Rh [Fm-3m, no. 225], (001) face, 17.2 Å film; DFT-PBE; calculated bandgap: 0.00 eV [observed: bulk Rh (Fm-3m): band gap = 0 eV (a metal, no gap)]
Ga2BAs3 [P3m1], (11-20) surface, 5.8 Å film; PBE+D3(BJ) (remark: doubtful: the gap is so narrow that the bands may be crossed or inverted); calculated bandgap: 0.09 eV
rock-salt PbSe [Fm-3m, no. 225]; DFT-PBE; calculated bandgap: 0.44 eV [observed: band gap = 0.27 eV (approximate)]
2H-PbI2, sheet, 2 layers; r2SCAN+D3(BJ); calculated bandgap: 2.85 eV [observed: bulk PbI2 (hexagonal, P-3m1): band gap = 2.32 eV (298 K)]
hafnium zirconium titanium selenide HfZrTiSe6 [Cm, no. 8], sheet, 2 layers; PBE+D3(BJ); calculated bandgap: 0.00 eV
Si4CGe3 [Cm, no. 8], (010) face, 5.5 Å film; r2SCAN+D3(BJ)-ATM; calculated bandgap: 0.00 eV
ordered Mg0.5Zn0.5O [Cm, no. 8], (010) face, 6.6 Å film; HSE06@PBE; calculated bandgap: 3.81 eV [observed: Mg0.5Zn0.5O (alloy, P63mc): band gap = 4.5 eV (film)]
zinc tin arsenide ZnSnAs2 [P3m1, no. 156]; HSEsol; calculated bandgap: 0.00 eV [observed: ZnSnAs2 (I-42d): band gap = 0.7 eV]
hafnium oxide HfO2 [Pca21, no. 29], (010) face, 10.1 Å film; HSE06@PBE; calculated bandgap: 5.24 eV [observed: bulk HfO2 (amorphous): band gap = 5.7 eV (electron energy loss spectroscopy)]
ordered HfS0.75Se1.25, sheet; DFT (LDA); calculated bandgap: 0.53 eV
body-centered cubic Nb, (311) face, 4.5 Å film; PW91; calculated bandgap: 0.00 eV [observed: bulk Nb (Im-3m): band gap = 0 eV (a metal, no gap)]
Li2PNbS6 [R3, no. 146]; DFT (LDA); calculated bandgap: 0.87 eV
SiSe2 [I-42d, no. 122]; DFT-r2SCAN; calculated bandgap: 2.81 eV [observed: SiSe2 (phase not stated): band gap = 2.4 eV]
antifluorite Li2Se [Fm-3m, no. 225]; GW (G0W0@PBE); calculated bandgap: 4.39 eV
hawleyite (CdS), (110) face, 6.2 Å film; DFT (LDA); calculated bandgap: 1.61 eV [observed: bulk CdS (zincblende, F-43m): band gap = 2.4 eV (300 K, direct)]
Al2PSb [Cm], (010) surface, 6.2 Å film; DFT-PBE; calculated bandgap: 0.21 eV
BAlAsSb [R3m, no. 160], (11-20) face, 5.8 Å film; DFT-PBE; calculated bandgap: 0.00 eV
AlSb [F-43m], (110) surface, 13.2 Å film; DFT-HSE06; calculated bandgap: 1.29 eV [observed: bulk AlSb (F-43m): band gap = 1.65 eV (300 K)]
ordered GaAs0.5Sb0.5 [P3m1, no. 156], (11-20) face, 4.2 Å film; DFT-PBEsol; calculated bandgap: 1.47 eV [observed: bulk GaAs0.5Sb0.5 (alloy, F-43m): band gap = 0.81 eV]
LiAsSe2 [C2/m], (110) surface, 5.4 Å film; DFT-PBEsol; calculated bandgap: 0.40 eV [observed: bulk LiAsSe2 (Cc): band gap = 1.06 eV (powder)]
ordered EuS0.5Te0.5 [P4/mmm, no. 123], (110) face, 6.2 Å film; DFT (LDA); calculated bandgap: 0.00 eV
rutile SnO2 [P42/mnm, no. 136], (001) face, 4.8 Å film; PBE0@PBE; calculated bandgap: 2.75 eV [observed: bulk SnO2 (P42/mnm): band gap = 3.47 eV (298 K)]
tungsten molybdenum sulfide W2MoS6 [Cm, no. 8], sheet, 3 layers; GLLB-SC; calculated bandgap: 1.55 eV
lithium carbide LiC6 [P6/mmm, no. 191], (10-10) face, 7.5 Å film; PBE+D3; calculated bandgap: 0.00 eV [observed: bulk LiC6 (P6/mmm): band gap = 0 eV (a metal, no gap)]